Calculated properties

Task: estimate the HSE06 result for S substituting for P (site 4 of 5) in B6P5Sb (Cm) (on 1 of 10 sublattice sites).
Answer: theoretical widest gap near the Fermi level 0.829 eV and theoretical gap between filled and empty levels 0.000 eV

Task: estimate the r2SCAN+SOC result for Y substituting for Ru in RuB2 (Pmmn) (on 1 of 8 sublattice sites).
Answer: density of states within about 0.4 eV of the Fermi level 0.286 states/eV per atom

Q: What does PBEsol give for a slab model of the (110) surface of CoRuY2 (thickness ≈ 7 Å, Fe substituted for the outermost Co)?
A: The net magnetic moment is 0.47 μB/atom.

Task: estimate the r2SCAN+SOC result for B substituting for C in Hf4SiC2 (P21/m) (1 in 8) (remark: doubtful: it includes the strain energy of another functional's geometry).
Answer: substitution energy 1.03 eV

Q: What does HSEsol give for the (010) surface plane of TlKO (C2/m) (t_film = 7.2 Å)?
A: The electron affinity is 2.00 eV.

Q: What does WC give for the (100) surface plane of SnGe4Si (I-4m2) (4.1 Å layer with hydrogen surface passivation)?
A: The electron affinity is 3.09 eV.

Q: What does HSE06+D3(BJ) give for a neutral Ti vacancy (site 2 of 2) in Ti2Mo2SSe7 (P3m1) (36-atom cell) (remark: doubtful: the cells may differ in a second way, such as a distortion that only some of them made, so their differences needn't come from the stated change)?
A: The density of states within about 0.4 eV of the Fermi level is 0.185 states/eV per atom.

Q: What does r2SCAN give for a slab model of the (100) surface of Sn3PdBa (thickness ≈ 10 Å, Pt substituted for the outermost Pd)?
A: The work function is 3.84 eV.

Task: estimate the r2SCAN result for Sn substituting for Fe (next to 2 Fe and 6 Si) in Fe2Si (P-3m1) (on 1 of 24 sublattice sites) (remark: doubtful: the cells may be in different spin or electronic states, so their differences needn't come from the stated change).
Answer: density of states within about 0.4 eV of the Fermi level 0.655 states/eV per atom, spin polarisation near the Fermi level -32.45 % and net spin moment of the cell 44.17 μB

Q: What does PBEsol give for La substituting for Ba (site 2 of 2) in 9R-BaRuO3 (R-3m) (1 in 6)?
A: The density of states within about 0.4 eV of the Fermi level is 0.576 states/eV per atom.

Q: What does r2SCAN give for the (100) surface plane of Sn2SbSe4 (Fdd2) (t_film = 6.9 Å)?
A: The surface energy is 0.24 J/m2.

Task: estimate the PBEsol result for Si substituting for Cu in Cu2GeS3 (Imm2) (on 1 of 10 sublattice sites).
Answer: density of states within about 0.4 eV of the Fermi level 0.146 states/eV per atom

Q: What does r2SCAN+rVV10 give for the (101) surface plane of Ru4MnV5 (P4/mmm) (t_film = 11.5 Å) (remark: doubtful: it includes the strain energy of another functional's geometry)?
A: The surface energy is 3.34 J/m2.

In the lab, NbBiBa2O6 (double perovskite, R-3) shows a band gap of 2.8 eV (film, 300 K, UV-vis-NIR absorption).
Task: estimate the r2SCAN+rVV10 result for Zr substituting for Bi in NbBiBa2O6 (C2/c) (on 1 of 4 sublattice sites).
Answer: theoretical widest gap near the Fermi level 2.062 eV and theoretical gap between filled and empty levels 0.053 eV

Q: What does PET-OMat-S (machine-learned potential) give for a neutral Ga vacancy (next to 1 In and 3 S) in In4Ga4S3Se5 (P3m1) (48-atom cell, from the pure elements) (remark: doubtful: it includes the strain energy of another functional's geometry)?
A: The formation energy is 2.03 eV.

Q: What does PBEsol give for a slab model of the (010) surface of HCdOF (thickness ≈ 11 Å, indices referred to the ordered cell)?
A: The electron affinity is 4.77 eV.

Task: estimate the r2SCAN+rVV10 result for V2WMo2 (R-3m).
Answer: volume 14.6 Å³/atom

Task: estimate the HSE06 result for a neutral Sr vacancy (5-fold site) in Sr3Ca2Al5Sn (P-6m2) (33-atom cell, from the pure elements) (remark: doubtful: it includes the strain energy of another functional's geometry).
Answer: formation energy 2.32 eV

Q: What does r2SCAN give for the (010) surface plane of GaInSe3 (Cc) (t_film = 17.9 Å)?
A: The electron affinity is 4.57 eV.

Task: estimate the HSE06 result for a neutral Ti-on-Mo antisite (next to 2 Co, 10 Mo and 2 Ti) in TiMo6Co (C2/m) (24-atom cell, from the pure elements) (remark: doubtful: it includes the strain energy of another functional's geometry).
Answer: formation energy -0.46 eV

Q: What does PBEsol+DMFT give for the (0001) surface plane of Co (P6/mmm) (t_film = 8.8 Å)?
A: The largest lasting moment of a d shell in the paramagnet is 1.140 μB, the largest instantaneous moment of a d shell is 1.709 μB and the mass enhancement of the quasiparticles is 2.524.

Q: What does r2SCAN give for La2SnO5 (Pbam)?
A: The theoretical smallest direct gap is 2.853 eV.

Q: What does HSE06 give for the (11-20) surface plane of AuV4C2S (P-6m2) (t_film = 7.5 Å)?
A: The theoretical band gap is 0.00 eV.

Task: estimate the HSEsol result for Ni2Rh2AsP (P4mm).
Answer: volume 11.9 Å³/atom

Q: What does HSE12 give for Ca substituting for La in La2MgSi2 (P4/mbm) (on 1 of 12 sublattice sites)?
A: The density of states within about 0.4 eV of the Fermi level is 0.277 states/eV per atom.

Q: What does r2SCAN give for the neutral vanadium vacancy (site 1 of 3) in W11V5 (P4/mmm) (periodic cell with 32 atoms)?
A: The mean outward shift of the defect site's first shell of neighbours is -0.038 Å and the largest shift of a host atom is 0.039 Å.

Task: estimate the LDA result for As substituting for Te (site 2 of 2) in Ga8Te2Se5S (P1) (on 1 of 4 sublattice sites) (remark: doubtful: it includes the strain energy of another functional's geometry).
Answer: substitution energy 0.62 eV

Q: What does optB88-vdW give for the (100) surface plane of PtZr2Ge2 (P4/mbm) (t_film = 9.8 Å)?
A: The density of states within about 0.2 eV of the Fermi level is 0.673 states/eV per atom.

Task: estimate the MS-B86bl result for AgRh3Pt5 (Fmm2) (remark: doubtful: it includes the strain energy of another functional's geometry).
Answer: formation energy 0.06 eV/atom

When bulk AgScO2 (R-3m) is measured, the optical gap is 3.8 eV (powder, diffuse reflectance).
Q: What does r2SCAN give for the (11-20) surface plane of 3R-AgScO2 (t_film = 8.0 Å)?
A: The theoretical band gap is 2.50 eV.

Task: estimate the LDA result for the (010) surface of SnSi6C (Cm) (5.5 Å film).
Answer: ionization energy 5.02 eV

Q: What does HSE06 give for a slab model of the (010) surface of GaIrYLa (thickness ≈ 10 Å, indices referred to the ordered cell)?
A: The theoretical band gap is 0.00 eV.